First-principles data

CaO₆PbTi₂ [P4mm]
functional: r2SCAN+rVV10
E_f: -3.03 eV atom⁻¹

Al₃As₂GaPSb [Pm], +1% (001) biaxial strain
functional: GFN1-xTB (tight binding)
atomic volume: 23.2 Å³/atom

CoInSb [F-43m]
functional: hybrid DFT (HSE06)
DOS near E_F (about ±0.2 eV): 0.473 states/eV per atom
mean carrier speed at the Fermi energy: 6.895 10⁵ m/s

GeS₃SeZr [Cmc2₁]
functional: vdW-DF3-opt1
directionally averaged hole effective mass (harmonic mean): 0.490 mₑ

MgPdSn₂Sr [F222]
functional: DFT (r2SCAN)
atomic volume: 25.0 Å³/atom

Be₂Br₃Cl₃Cs₂ [P1]
functional: PET-OMat-S (machine-learned potential)
S-wave velocity of the polycrystalline material: 1.034 km/s
θ_D from the mean sound velocity: 106.0 K

zinc-blende ZnS [F-43m]
functional: PET-OMat-S (machine-learned potential)
atomic volume: 20.2 Å³/atom
experiment: volume 20.51 Å³/atom (diffraction)

CeIrSi₃ [I4mm], lattice parameters set to LuIrSi₃ values
functional: HSE12s
theoretical E_gap: 0.00 eV
experiment: unstrained CeIrSi3 (I4mm): band gap 0 eV (a metal, no gap)